Computed values

[LDA] Ta2VSi6 (C222), +3% (001) biaxial strain: computed energy gap = 0.00 eV
[PBE] V2TaNbO8 (Pm), treated as non-magnetic: density of states N(E) averaged over approximately EF ± 0.4 eV = 0.709 states/eV per atom
[PET-OMat-S (machine-learned potential)] YLaAl2Si2 (Imm2): bulk modulus = 80 GPa
[PBEsol] rock-salt VN (Fm-3m): bulk modulus = 345 GPa [lab value: VN (Fm-3m): bulk modulus 267.7 GPa (film, from elastic constants measured by line-focus acoustic microscopy)]
[LDA] Hf2ZrCN2 (P-3m1), uniaxial strain ε = +3% along [0001]: density of states N(E) averaged over approximately EF ± 0.2 eV = 0.267 states/eV per atom
[SCAN] TiHf2NbO8 (Pmmm), -2.4% (100) biaxial strain (remark: doubtful): density of states N(E) averaged over approximately EF ± 0.4 eV = 0.266 states/eV per atom, spin polarisation in the vicinity of the Fermi level = 41.27 %
[GW (G₀W₀@PBE)] InCu7O4 (C2/m): computed minimum direct energy gap = 0.743 eV
[LDA] CuS (P42/mmc), -0.5% uniaxial strain along [110]: density of states N(E) averaged over approximately EF ± 0.2 eV = 0.359 states/eV per atom, average Fermi velocity = 6.702 10⁵ m/s, total energy per atom referenced to zero strain = -0.036 meV atom⁻¹, axial stress under uniaxial loading (tensile positive) = 0.138 GPa
[PBE] KScZr2O6 (P4/mmm): ρ_calc = 4.368 g/cm³, mean distance to the closest neighbouring atom = 2.200 Å, a-axis length = 4.084 Å, lattice constant c = 8.262 Å, mean Sc-site bond distance (CN = 12) = 2.718 Å
[PBE] TiSiO4 (Cmmm), +1.6% biaxial strain in the (001) plane: lowest zone-centre optic mode frequency (negative when imaginary) = -94.00 1/cm
[PBEsol] ordered W0.8Mo0.2 (C2/m), +2.4% (100) biaxial strain: cell volume per atom = 16.1 Å³ per atom
[LDA] hexagonal TaSi2, -1.5% (11-20) biaxial strain: density of states N(E) averaged over approximately EF ± 0.2 eV = 0.324 states/eV per atom